Simulation summary

YInN2 (P4/mmm), (110) surface, 4.8 Å film
functional: PET-OMAD-S (machine-learned potential)
surface energy: 0.90 J m-2

cubic KBH4 (F-43m, No. 216)
functional: MACE-MPA-0 (machine-learned potential)
average volume per atom: 12.7 A^3/atom
lab value: KBH4 (P42/nmc): volume = 12.01 Å³/atom (diffraction)

10H-PbI2, two-dimensional (2D) nanosheet, number of layers: 1
functional: PBE0@PBE
calculated minimum vertical band gap: 4.343 eV
lab value: PbI2 (R-3m): band gap = 2.8 eV (film, 2 layers, scanning tunnelling spectroscopy)

SnSi3C2Ge2 (P3m1, No. 156), neutral Ge_Sn defect, 32-atom supercell
functional: GGA-PBE
remark: doubtful
DOS near E_F (about ±0.4 eV): 0.118 states/eV per atom

W2SSe2Te (P3m1, No. 156), P_Se defect (site 2 of 2), doped with 5.56% phosphorus
functional: rev-vdW-DF2
remark: doubtful: the moment doesn't fit the electron count, so bands are partly filled on this k-mesh
net magnetic moment of the simulation cell (spin only): 0.780 μ_B
maximum site-projected spin moment: 0.099 μ_B

B1 HfN(001) surface, thickness t = 13.6 Å
functional: GGA-PBE
DOS near E_F (about ±0.2 eV): 0.273 states/eV per atom

CsCl-type AgLi(110) surface, thickness t = 13.2 Å
functional: PBE+D3
remark: doubtful: it includes the strain energy of another functional's geometry
surface energy: 1.08 J m-2

Ga2InAl3As6 (P1, No. 1)
functional: GGA-PBEsol
ΔH_f: -0.35 eV per atom

2H-WSSe, two-dimensional (2D) nanosheet, number of layers: 1
functional: r²SCAN+D3(BJ)
remark: doubtful
CBM depth below vacuum: 3.43 eV

VNbTaN3 (P3m1, No. 156), neutral v_N defect (next to 3 Nb and 3 Ta), 24-atom supercell
functional: LAK
DOS near E_F (about ±0.4 eV): 0.208 states/eV per atom

CoRh(10-10) surface (R-3m, No. 166), thickness t = 5.3 Å
functional: DFT-LDA
DOS near E_F (about ±0.2 eV): 1.800 states/eV per atom
spin polarisation near the Fermi level: -19.26 %
maximum site-projected spin moment: 1.774 μ_B

K2SnTe3 (Cmce), (001) surface, 8.8 Å film
functional: GGA-PBE
mean nearest-neighbour distance: 3.023 Å
geometric slab thickness excluding atomic radii: 7.641 Å
smallest interatomic separation: 2.742 Å

chalcopyrite Ga2PAs (I-42d)
functional: r2SCAN meta-GGA
remark: doubtful: it includes the strain energy of another functional's geometry
ΔH_f: -0.49 eV per atom

AlInN2(110) surface (I-42d, No. 122), thickness t = 9.9 Å
functional: BLYP
calculated minimum vertical band gap: 1.326 eV
lab value: Al0.5In0.5N (alloy, wurtzite, P63mc): optical gap = 2.56 eV (film, sputtered on sapphire, degenerate n-type 10^20-10^21 cm-3, Burstein-Moss shifted)

Sc2TiSiO7 (Cm)
functional: DFT-LDA
calculated minimum vertical band gap: 4.247 eV

Bi2BrI3Cl2, two-dimensional (2D) nanosheet
functional: HSE06@PBE
calculated E_g: 3.56 eV

SnGe2 (P3m1, No. 156), neutral Ge_Sn defect (site 2 of 2), 24-atom supercell
functional: SCAN
DOS near E_F (about ±0.4 eV): 0.087 states/eV per atom

PbZnSc2 (P4/mmm, No. 123)
functional: GGA-PBEsol
average volume per atom: 20.5 A^3/atom

BiIn (P4/nmm, No. 129)
functional: GGA-PBE
average electron speed at the Fermi level: 6.706 10⁵ m/s

Ni2PAs (P-6m2), (11-20) surface, 8.7 Å film
functional: r2SCAN meta-GGA
remark: doubtful: it includes the strain energy of another functional's geometry
surface energy: 1.09 J m-2

Ge4S2SeTe (Pm, No. 6), P_S defect (site 2 of 2), doped with 25% phosphorus
functional: rev-vdW-DF2
calculated energy gap between occupied and unoccupied states: 0.000 eV

vulcanite (CuTe), two-dimensional (2D) nanosheet, 3 monolayers
functional: revPBE+D3(BJ)
E_vac − E_F: 4.30 eV

CaFCl(11-20) surface (P6_3/mmc, No. 194), thickness t = 7.8 Å
functional: GGA-PBE
surface energy: 0.43 J m-2

ε-FeSi-type NiSi(001) surface, thickness t = 6.7 Å
functional: GGA-PBEsol
remark: doubtful: the average over energy may be far from the value at the Fermi level itself, and can even change the other way
DOS near E_F (about ±0.2 eV): 0.373 states/eV per atom

Au3In (Pmmn), (100) surface, 7.1 Å film
functional: GGA-PBEsol
mean nearest-neighbour distance: 2.905 Å
geometric slab thickness excluding atomic radii: 5.048 Å
smallest interatomic separation: 2.871 Å

ScBi2SbSe2Te4 (Pm, No. 6)
functional: SevenNet-0+D3(BJ) (machine-learned potential)
ΔH_f: -0.50 eV per atom

W(111) surface (Im-3m, No. 229), thickness t = 7.4 Å
functional: DFT-LDA
DOS near E_F (about ±0.2 eV): 0.816 states/eV per atom

Sn2PbSSe2 (P3m1, No. 156)
functional: r2SCAN meta-GGA
length of lattice vector a: 4.229 Å
lattice parameter c: 10.60 Å

GaP (P3m1, No. 156), Te_P defect, substitution level 1/18
functional: GGA-PBE
remark: doubtful
ΔE_sub: 1.34 eV

CdZn3Mg2O6 (Cm, No. 8)
functional: GGA-PBEsol
polycrystalline transverse sound velocity: 2.678 km/s
θ_D from the mean sound velocity: 387.6 K

Nb3BC (Pmc2_1, No. 26)
functional: GGA-PBEsol
ΔH_f: -0.50 eV per atom

Nb2Y2N4SeS (P-6m2, No. 187), C_N defect (3-fold site), doped with 8.33% carbon
functional: GGA-PBEsol
calculated energy gap between occupied and unoccupied states: 0.000 eV